Calculated properties

formula & space group & system & theory & remark & result & experiment \\
\hline
AlCo$_{2}$Si$_{2}$ & P$\bar{3}$m1 & (11$\bar{2}$0) surface plane, film thickness 7.8 Å & MACE-MPA-0 (machine-learned potential) & - & specific surface energy 1.57 J/m^2 & - \\
MoTiC & P3m1 & point defect $\mathrm{v_{C}}^{0}$, supercell of 27 atoms & PBEsol & - & average outward movement of the atoms coordinating the defect site 0.050 Å; maximum host-atom displacement 0.112 Å & - \\
ordered Mg$_{0.5}$Zn$_{0.5}$O & P4/mmm & (110) surface plane, film thickness 8.6 Å & PBE & - & CBM depth below vacuum 3.43 eV & - \\
GaIn$_{6}$ScO$_{12}$ & R3 & - & MACE-MPA-0 (machine-learned potential) & - & bulk modulus B$_{0}$ 156 GPa & - \\
Al$_{9}$CuAgIr & P4mm & point defect $\mathrm{Ir_{Al}}^{0}$ (next to 4 Ag and 8 Al), 24-atom host supercell, chemical potentials taken from the elemental phases & PBEsol & - & E$_{f}$ -1.55 eV & - \\
Bi$_{2}$Sb$_{2}$Se$_{3}$Te$_{3}$ & - & isolated sheet & RPBE+D3 & - & CBM depth below vacuum 4.51 eV & - \\
AlYIn$_{2}$N$_{4}$ & Pm & point defect $\mathrm{Cd_{Y}}$, 1 out of 4 & PBE & - & total magnetic moment per cell 0.927 μB; maximum local spin moment 0.137 μB & - \\
TiGeSi & C2/c & (001) surface plane, film thickness 4.3 Å & LDA & doubtful: it includes the strain energy of another functional's geometry & specific surface energy 1.88 J/m^2 & - \\
MoW$_{2}$TaS$_{8}$ & Pmm2 & point defect $\mathrm{Bi_{W}}$ (site 1 of 2), 1 out of 4 & r2SCAN+rVV10 & - & density of states N(E) averaged over approximately E$_{F}$ ± 0.4 eV 0.152 states/eV per atom & - \\
Ge$_{7}$C & P$\bar{3}$m1 & point defect $\mathrm{B_{C}}$, doped with 25% boron & PBEsol & - & lattice constant a 3.826 Å; unit-cell parameter c 25.49 Å; avg. dopant–NN distance (4 neighbors) 2.215 Å; ΔV/V (per-atom volumes) 0.354 % & - \\
VSiC$_{2}$ & P3m1 & point defect $\mathrm{Ga_{Si}}$ (site 2 of 2), 1 out of 8 & r2SCAN & - & substitutional energy 1.39 eV & - \\
ordered LiI$_{0.75}$Cl$_{0.25}$ & Pm$\bar{3}$m & - & rSCAN & doubtful: it includes the strain energy of another functional's geometry & E$_{form}$ -1.58 eV atom⁻¹ & - \\
NbTiSi$_{2}$ & Immm & (010) surface plane, film thickness 4.5 Å & PBEsol & - & mean distance to the closest neighbouring atom 2.573 Å; film thickness (nucleus to nucleus) 2.106 Å; shortest interatomic distance 2.566 Å & - \\
PbGeTi$_{2}$O$_{6}$ & I4mm & - & LDA & doubtful: it relaxed to a cell whose proportions differ from the given one's by over 8% & atomic volume 12.2 Å3/atom & - \\
beta-Si3N4 & P63/m & (0001) surface, 7.3 Å film & PBE & - & ionisation energy 5.76 eV & - \\
MnRh2O4 & Fd-3m & neutral O vacancy, 28-atom cell, from the pure elements & PBEsol & doubtful & E$_{f}$ 3.00 eV & - \\
cadmium(II) oxide & F$\bar{4}$3m & (110) surface plane, film thickness 7.2 Å & PBEsol & - & ionisation energy 5.77 eV & - \\
orthorhombic tin(II) selenide & Pnma & isolated sheet, thickness of 2 layers & optB88-vdW & - & ionisation energy 4.59 eV & SnSe (orthorhombic (GeS-type, Pnma)): ionisation energy = 4.92 eV ((100) face, XPS secondary cut-off) \\
beta-Zr$_{2}$N$_{2}$S & - & point defect $\mathrm{Sb_{S}}$, 1 out of 8 & mBJ & doubtful: the moment doesn't fit the electron count, so bands are partly filled on this k-mesh & total magnetic moment per cell 0.555 μB; maximum local spin moment 0.150 μB & - \\
Cu2BrCl & P-4m2 & - & PBEsol & - & atomic volume 20.1 Å3/atom & - \\
Au$_{3}$Na$_{2}$ & Immm & (100) surface plane, film thickness 9.5 Å & PBE+D3(BJ) & doubtful: it includes the strain energy of another functional's geometry & specific surface energy 0.85 J/m^2 & - \\
boron nitride & - & point defect $\mathrm{v_{B}}^{0}$ in a sheet, +1.6% in-plane biaxial strain, 32-atom supercell & PBE0@PBE & - & CBM depth below vacuum 6.00 eV & - \\
Mg2BrCl3 & Cm & - & PBE+D3(BJ) & - & one-third of the trace of the high-frequency dielectric tensor 3.005; polarization-averaged long-wavelength refractive index 1.734 & - \\
ordered GaAs$_{0.8}$Sb$_{0.2}$ & Imm2 & (010) surface plane, film thickness 10.2 Å & PBE+D3 & - & CBM depth below vacuum 4.21 eV & - \\